| Compound | Space group | experiment | Method | Cell volume per atom [Å³ per atom] |
|---|---|---|---|---|
| Ag2O3 | Fdd2 | volume = 12.36 Å³/atom (diffraction) | HSE | 12.7 |